Simulation summary

Bi3SbTe6, V_Te (q = 0) (site 1 of 6) in a sheet, 20-atom cell; DFT-HSE06; electron affinity 4.3 eV
cubic In [#225], (001) surface, 14.4 Å film; DFT-PBE; work function 3.9 eV; vs expt.: In (I4/mmm): work function = 4.02 eV
orthorhombic CrB, Cr_B (q = 0), 24-atom cell, Cr-rich; DFT-PBEsol; defect formation energy 3.6 eV
rhombohedral ordered Na0.5Li0.5NbO3 [#146], Na_Li (q = 0), 40-atom cell, from the pure elements; MACE-MPA-0 (machine-learned potential); defect formation energy 0.3 eV
Sc2TaNbO8 [C222]; MACE-MPA-0 (machine-learned potential) (remark: doubtful: the cell and its end members may not have kept one structure); energy of mixing from ScTaO4 and ScNbO4 in the I-4m2 structure -1.338 meV/atom
Mg2Cd2HgSSe4 [Pm]; DFT-HSE06 (remark: doubtful: it includes the strain energy of another functional's geometry); energy of mixing from Cd4HgSSe4 and Mg4HgSSe4 in the R3m structure -0.548 meV/atom
IrPtSi2 [Pmc21], (010) surface, 12.2 Å film; DFT (LDA); work function 4.8 eV
cubic Hf4CN3 [#221]; PET-OMAD-S (machine-learned potential); elastic Debye temperature 512.4 K
orthorhombic Ru2CuAl [#31], (100) surface, 6.5 Å film; DFT-PBEsol; mean distance to the nearest neighbour 2.545 Å; distance between the film's outermost nuclei 4.576 Å; shortest distance between two atoms 2.487 Å
ZrGeTe4 [Cmc21], neutral Ge-on-Zr antisite, 36-atom cell, from the pure elements; DFT-r2SCAN; defect formation energy 4.3 eV
In2AlP2As [Cm], (010) surface, 4.1 Å film; SCAN; electron affinity 3.6 eV
rhombohedral Cd2AsI [#160]; DFT-PBE; theoretical band gap 0.0 eV
Pb4TeS2Se [Pmmm]; DFT-r2SCAN (remark: doubtful); hole mass (harmonic mean over directions) 0.128 m_e
tetragonal HfGeO4 [#119], (100) surface, 3.9 Å film; HSE06@PBE; theoretical band gap 4.8 eV
L1₁-ordered PtCu; DFT-PBE; lattice constant a 2.744 Å; lattice constant c 12.93 Å; density 15.28 g/cm³; mean distance to the nearest neighbour 2.675 Å; shortest distance between two atoms 2.675 Å; vs expt.: a = 2.7, c = 12.9 Å (L1_1 (rhombohedral, ordered)); PtCu (rhombohedral mineral, R-3m): density = 15.63 g/cm³ (calculated from X-ray cell)
rhombohedral ordered ScIn0.5Ga0.5O3 [#146]; DFT-r2SCAN; lattice constant a 5.301 Å; lattice constant c 14.21 Å
orthorhombic HfTa2NbO8 [#44], (010) surface, 3.5 Å film; PET-MAD-S 1.6 (machine-learned potential); surface energy 1.4 J/m2
HfZrO4 [P21/c], (010) surface, 9.7 Å film; DFT (LDA); ionization energy 7.8 eV
1T-HfSe2, two-dimensional crystal, 1 layer; PBE+D3(BJ); electron affinity 5.0 eV
HfZrNbN3 [Imm2], Ta substituting for Nb, 20% Ta; DFT-r2SCAN; lattice constant a 3.182 Å; lattice constant b 4.493 Å; lattice constant c 9.628 Å; mean distance from the doped site to its 6 nearest neighbours 2.222 Å; change in volume per atom -0.111 %
rhombohedral Y3AlO6 [#146], Co_Al, 1 in 4; DFT-PBEsol (remark: doubtful); net spin moment of the cell 4 μB; largest spin moment on one atom 2.916 μB
orthorhombic CoFe [#74], (001) surface, 16.1 Å film; DFT-PBE; density of states within about 0.2 eV of the Fermi level 0.740 states/eV per atom; spin polarisation near the Fermi level -59.30 %; largest spin moment on one atom 2.888 μB
YTaO4 [P21]; DFT (LDA) (remark: doubtful: it includes the strain energy of another functional's geometry); energy of formation -3.6 eV/atom; vs expt.: YTaO4 (M' monoclinic, P2/c): formation enthalpy = -2067 kJ/mol (powder, 298 K, oxide melt solution calorimetry with literature oxide enthalpies)
Co2Cu [P-3m1]; DFT-PBEsol; lowest optical phonon at the zone centre (negative if imaginary) 105.3 cm⁻¹